Computed values

r²SCAN+U gives Mn3Cr2Si3O12 (Ia-3d) a cell volume per atom of 10.2 Å3/atom. In the lab, it shows a volume of 10.22 Å³/atom (diffraction).
r2SCAN gives Pd5Ag2Sn (I4/mmm) a cell volume per atom of 16.0 Å3/atom.
HSE06 predicts that CuAu-type GaCuSe₂ has a cell volume per atom of 22.1 Å3/atom. Measurements on GaCuSe2 (I-42d) find a volume of 21.76 Å³/atom (293 K, diffraction).
r2SCAN gives Sn2Te5 (C2/m) a cell volume per atom of 33.2 Å3/atom.
HSE06 predicts that Sr₄Ba₃O₇ (R3̄m) has a cell volume per atom of 18.8 Å3/atom.
r2SCAN predicts that W2N3 (P63/mmc) has a cell volume per atom of 11.5 Å3/atom.
vdW-DF-cx gives InGeTe₃ (P3̄1m) a cell volume per atom of 31.0 Å3/atom.
r²SCAN+U gives NbV2O6 (P1) a cell volume per atom of 11.4 Å3/atom.
LDA predicts that ordered LaTe₀.₇₅S₀.₂₅ (R3̄m) has a cell volume per atom of 29.8 Å3/atom.
r2SCAN predicts that CoRe₃ (P6₃/mmc) has a cell volume per atom of 13.5 Å3/atom.
r²SCAN+rVV10 gives Fe2Si (P-3m1) a cell volume per atom of 10.5 Å3/atom.
r2SCAN gives In₃Co₂ (C2/m) a cell volume per atom of 18.3 Å3/atom.
r2SCAN predicts that TlHg₃Li₆ (P2₁/m) has a cell volume per atom of 18.0 Å3/atom.
r²SCAN+U gives W₂InNiO₈ (P1) a cell volume per atom of 11.4 Å3/atom.
r2SCAN gives ZnAu₃ (R2) a cell volume per atom of 16.6 Å3/atom. When ZnAu3 (Cmce) is measured, the volume is 16.26 Å³/atom (diffraction).
r²SCANh gives Cu2CdSiSeS3 (Cm) a cell volume per atom of 19.9 Å3/atom.
r²SCAN+rVV10 predicts that InSbS2 (R-3m) has a cell volume per atom of 24.6 Å3/atom.
r2SCAN predicts that Sn₂Cd₂AsP₃ (C2) has a cell volume per atom of 26.2 Å3/atom.
r²SCANh gives Ti2SnO6 (Pnnm) a cell volume per atom of 10.9 Å3/atom.
r2SCAN gives Cu₂SiS₃ (P2₁/c) a cell volume per atom of 18.4 Å3/atom.
PBEsol gives FeTaGe (Pnma) a cell volume per atom of 13.7 Å3/atom.
r2SCAN gives γ-Ca2SiO4 (Pnma) a cell volume per atom of 13.7 Å3/atom. Experiment gives Ca2SiO4 (Pnma) a volume of 13.72 Å³/atom (diffraction).
r2SCAN predicts that Na3Cd2Cl7 (Cmc21) has a cell volume per atom of 24.0 Å3/atom.
r2SCAN gives D03 Fe₃Ge a cell volume per atom of 11.9 Å3/atom. Experiment gives Fe3Ge (P63/mmc) a volume of 12.21 Å³/atom (diffraction).